Computed values

the Ag-Au-In compound AgAu2In3 (space group P3m1, No. 156) was studied in r2SCAN, where its DOS within ~0.2 eV of E_F equals 0.398 states/eV per atom. Within PBE+U, LiCrSiO4 (space group Pnma, No. 62) is found to have an E_form of -2.77 eV atom⁻¹. Within PBE+D3(BJ), orthorhombic Sb2Se3 (space group Pnma) (+3% biaxial strain in the (100) plane) is found to have an electron effective mass m* of 0.26 m_0. When unstrained Sb2Se3 (Pnma) is measured, the electron mass is 2.2 m_e. Li2Al2SiGe3O12 (space group P1) (-1.6% uniaxial strain along [100]) was studied in PBE, where its calculated minimum direct band gap equals 3.788 eV. Within AM05, rock-salt zirconium mononitride (space group Fm-3m, No. 225) (+0.75% biaxial strain in the (001) plane) is found to have a min. optical phonon freq. at Γ (imag. as negative) of 479.3 cm^-1. the Au-In compound AuIn3 (space group C2/m, No. 12) (-2.25% biaxial strain in the (001) plane) was studied in r2SCAN (remark: doubtful), where its mean Fermi velocity ⟨v_F⟩ equals 10.31 10⁵ m/s. rock-salt scandium antimonide was studied in PBE, where its C44 equals 22.79 GPa, its VRH Poisson's ratio equals 0.276, its speed of sound (longitudinal, polycrystalline) equals 4.561 km s⁻¹, its transverse sound velocity v_t of the polycrystalline aggregate equals 2.539 km s⁻¹ and its Debye characteristic temperature from elastic data equals 285.9 K. Within HSE06@PBE, cubic perovskite yttrium orthoaluminate is found to have a calculated band gap of 4.72 eV. the cesium lithium indium bromide Cs2LiInBr6 (space group P4/mmm, No. 123) was studied in revPBE+D3(BJ) (remark: doubtful: the gap is so narrow that the bands may be crossed or inverted), where its calculated band gap equals 0.04 eV. Within r2SCAN, the lead tin titanium oxide Pb3SnTi2O9 (space group P4/mmm, No. 123) (remark: doubtful) is found to have a hole effective mass (harmonic mean over directions) of 0.506 m_0. Within PBE, the ruthenium iridium silicide RuIrSi4 (space group R-3m, No. 166) (remark: doubtful: it includes the strain energy of another functional's geometry) is found to have an E_form of -0.37 eV atom⁻¹. Within HSE06@PBE, GeSi5 (space group P3m1, No. 156) (at 3 GPa) is found to have a calculated band gap of 1.07 eV. Within LAK, TaNbAsP (space group Imm2, No. 44) is found to have a DOS within ~0.2 eV of E_F of 0.129 states/eV per atom. Within PBEsol, Cd2SeTe (space group P4/mmm, No. 123) is found to have a DOS within ~0.2 eV of E_F of 0.320 states/eV per atom and a mean Fermi velocity ⟨v_F⟩ of 4.891 10⁵ m/s. Within PBEsol, chromium niobate (space group Cmcm, No. 63) (remark: not the ground state) is found to have a V/N of 12.4 Å³/atom. Within rVV10, Mn2PBr (space group P3m1, No. 156) (on the lattice of Mn2PI) is found to have an average nearest-neighbor distance ⟨d_NN⟩ of 2.398 Å and an average Br-site bond length (3 nearest neighbors) of 2.658 Å. α-cesium lead trichloride was studied in PBEsol, where its density equals 4.170 g/cm3, its average nearest-neighbor distance ⟨d_NN⟩ equals 3.044 Å, its unit-cell edge length a equals 5.623 Å and its average Cl-site bond length (2 nearest neighbors) equals 2.811 Å. Experiment gives CsPbCl3 (Pm-3m) a density of 4.168 g/cm³ (cubic perovskite, 323 K, X-ray) and a = 5.605 Å (diffraction). Within r2SCAN, the strontium beryllium oxide SrBeO2 (space group Cmcm, No. 63) is found to have a V/N of 11.1 Å³/atom. Al4PAs2Sb (space group Pm) was studied in GW (G₀W₀@PBEsol), where its calculated band gap equals 1.56 eV. TaWSSe3 (space group P3m1, No. 156) was studied in LDA, where its DOS within ~0.2 eV of E_F equals 0.443 states/eV per atom. Within PBE, the hafnium platinum silicide HfPtSi (space group F-43m, No. 216) is found to have a static k value of 19.5. strontium hafnium selenide (space group P4mm, No. 99) was studied in PBEsol, where its E_form equals -1.44 eV atom⁻¹. Within Tersoff (force field), beta-quartz silicon dioxide (+2% biaxial strain in the (0001) plane, other dimensions held) is found to have an energy difference ΔE with respect to the unstrained lattice of 8.134 meV/atom and a mean in-plane stress (negative in compression) of 4.428 GPa. Within PBE, the tantalum niobium oxide TaNbO5 (space group P21/m, No. 11) (-3% biaxial strain in the (001) plane) (remark: doubtful) is found to have a hole effective mass (harmonic mean over directions) of 2.062 m_0. the iron nickel telluride FeNiTe2 (space group P-3m1, No. 164) was studied in PBE, where its V/N equals 18.5 Å³/atom. Within PBE, WTaO4 (space group P-421m) is found to have a DOS within ~0.4 eV of E_F of 0.383 states/eV per atom. Within PBEsol, the tungsten molybdenum oxide W3MoO12 (space group P4, No. 75) is found to have a V/N of 13.5 Å³/atom. GeSi2N4 (space group R3m, No. 160) was studied in PBEsol, where its V/N equals 8.8 Å³/atom. the magnesium niobium oxide MgNb2O5 (space group Cmcm, No. 63) was studied in SevenNet-l3i5 (machine-learned potential), where its E_form equals -2.44 eV atom⁻¹. HfZrO4 (space group R-3m) was studied in SevenNet-0 (machine-learned potential), where its V/N equals 11.1 Å³/atom. Li2VNbO6 (space group R3) was studied in PET-OMAD-S (machine-learned potential) (remark: without LO-TO splitting), where its highest optical phonon frequency at Γ equals 876 cm^-1. Within PBE, KLaZr2O6 (space group Amm2) is found to have a hole effective mass (harmonic mean over directions) of 1.473 m_0.